First-principles data

tetragonal In1 La1 O1 Y2 (No. 123), neutral B_i, 30-atom cell; PBEsol; average DOS within approximately ±0.4 eV of the Fermi level 0.607 states/eV per atom
TiSbSe (Immm); r2SCAN; average DOS within approximately ±0.4 eV of the Fermi level 0.288 states/eV per atom
monoclinic Ag4 Pt1 Zn4 (No. 8); HSE06 (remark: doubtful: the cells may differ in a second way, such as a distortion that only some of them made, so their differences needn't come from the stated change); average DOS within approximately ±0.4 eV of the Fermi level 0.239 states/eV per atom
rhombohedral Al2 As3 Ga4 N3 (No. 146); MS1; average DOS within approximately ±0.4 eV of the Fermi level 0.128 states/eV per atom
orthorhombic Cd1 Ga11 Sc4 (No. 38), close pair; LDA; average DOS within approximately ±0.4 eV of the Fermi level 0.360 states/eV per atom
trigonal Pt3 S2 Se2 Te2 (No. 156), neutral Te_Pt (next to 3 S and 3 Se), 36-atom cell; r2SCAN+D3(BJ); average DOS within approximately ±0.4 eV of the Fermi level 0.281 states/eV per atom
monoclinic Mo1 W3 (No. 12); r2SCAN; average DOS within approximately ±0.4 eV of the Fermi level 0.470 states/eV per atom
cubic Ni1 V3 (No. 223), Al_Ni, 1 in 8; HSE06; average DOS within approximately ±0.4 eV of the Fermi level 0.681 states/eV per atom
L10 NiPt (No. 123); PBEsol; average DOS within approximately ±0.4 eV of the Fermi level 1.522 states/eV per atom; spin polarisation near the Fermi level -31.64 %; maximum site-projected spin moment 0.675 μ_B [measured: Ni0.5Pt0.5 (alloy, Fm-3m): ordered moment 0.28 μB (for Ni, magnetic diffuse neutron scattering)]
tetragonal Cu1 Sc1 Y1 (No. 107), neutral Y_Sc, 27-atom cell; r2SCAN+SOC; average DOS within approximately ±0.4 eV of the Fermi level 1.042 states/eV per atom
monoclinic Ge6 Nb1 V1 Zr1 (No. 3); WC; average DOS within approximately ±0.4 eV of the Fermi level 0.365 states/eV per atom
trigonal Ge3 Ti5 (No. 162), Ga_Ge, 1 in 18; LDA; average DOS within approximately ±0.4 eV of the Fermi level 0.767 states/eV per atom
hexagonal Cr1 Mo2 N4 W1 (No. 187), neutral V_Mo, 32-atom cell; r2SCAN; average DOS within approximately ±0.4 eV of the Fermi level 0.503 states/eV per atom
hexagonal Mo1 S8 V2 W1 (No. 187), neutral W_i, 36-atom cell; optPBE-vdW; average DOS within approximately ±0.4 eV of the Fermi level 0.329 states/eV per atom; spin polarisation near the Fermi level -10.30 %; net spin magnetic moment per cell 2.251 μ_B; maximum site-projected spin moment 0.703 μ_B
Ti2GaC MAX phase (P63/mmc), Pt substituting for Ga, 1 in 8; LDA; average DOS within approximately ±0.4 eV of the Fermi level 0.504 states/eV per atom
hexagonal B2 In3 Rh6 Sn2 (No. 189); optB88-vdW; average DOS within approximately ±0.4 eV of the Fermi level 0.356 states/eV per atom
tetragonal Ni2 Ru2 Si3 V1 (No. 115); PBEsol; average DOS within approximately ±0.4 eV of the Fermi level 0.624 states/eV per atom
trigonal Hf2 S1 Se5 Ta1 (No. 156), neutral V_Se (site 5 of 5), 36-atom cell; rVV10; average DOS within approximately ±0.4 eV of the Fermi level 0.413 states/eV per atom
monoclinic Cu4 Pd1 (No. 12); HSEsol; average DOS within approximately ±0.4 eV of the Fermi level 0.235 states/eV per atom
trigonal C1 N4 V1 W4 (No. 156), As_N (site 4 of 4), 1 in 16; HSE06; average DOS within approximately ±0.4 eV of the Fermi level 0.255 states/eV per atom
trigonal Hf2 Se2 Te4 Zr1 (No. 156); MS-B86bl; average DOS within approximately ±0.4 eV of the Fermi level 0.206 states/eV per atom
CaNi5Al7 (C2), Si substituting for Al (next to 6 Al and 4 Ni), 1 in 14; r2SCAN; average DOS within approximately ±0.4 eV of the Fermi level 0.430 states/eV per atom
trigonal Hf1 N4 Nb2 V1 (No. 156), neutral Vac_N (next to 3 Hf, 1 N and 3 V), 32-atom cell; WC; average DOS within approximately ±0.4 eV of the Fermi level 0.395 states/eV per atom
monoclinic Au8 Cu3 (No. 12), neutral V_Au (site 4 of 4), 33-atom cell; rev-vdW-DF2; average DOS within approximately ±0.4 eV of the Fermi level 0.312 states/eV per atom
monoclinic In3 Y5 (No. 15); BEEF-vdW (remark: doubtful: the average over energy may be far from the value at the Fermi level itself, and can even change the other way); average DOS within approximately ±0.4 eV of the Fermi level 1.050 states/eV per atom
hexagonal Ag1 Sc1 Sn1 (No. 186), Sb_Sn, 1 in 12; PBEsol; average DOS within approximately ±0.4 eV of the Fermi level 0.339 states/eV per atom
L12 Pt3Al, Ge_Al, 1 in 8; optB88-vdW; average DOS within approximately ±0.4 eV of the Fermi level 0.593 states/eV per atom
orthorhombic Mo1 S8 Ti1 W2 (No. 25), neutral H_i, 24-atom cell; rVV10; average DOS within approximately ±0.4 eV of the Fermi level 0.220 states/eV per atom
AlB3PAs3 (Pm), neutral As vacancy (site 2 of 3), 32-atom cell; vdW-DF3-opt1; average DOS within approximately ±0.4 eV of the Fermi level 0.120 states/eV per atom
tetragonal Bi1 Ga1 In6 (No. 123), Hg_In (next to 4 Ga and 8 In), 1 in 24; PBEsol (remark: doubtful); average DOS within approximately ±0.4 eV of the Fermi level 0.423 states/eV per atom
hexagonal dihafnium sulfide (Hf2S) (No. 194), Sr_Hf, 1 in 16; rSCAN; average DOS within approximately ±0.4 eV of the Fermi level 0.324 states/eV per atom
orthorhombic Au2 Cu1 Ga2 (No. 42); BEEF-vdW; average DOS within approximately ±0.4 eV of the Fermi level 0.301 states/eV per atom